DFT results

LDA predicts that tetragonal RuNb has an atomic volume of 15.1 Å3/atom. When it is measured, the volume is 15.88 Å³/atom (diffraction).
PBE+D3(BJ) predicts that monoclinic zirconium platinum selenide (ZrPt₃Se₈) (space group #10) ((001) biaxial strain, ε = +1.6%) has a longest Zr bond length in the first coordination shell of 2.702 Å and a strain perpendicular to the (001) plane of -2.270 %.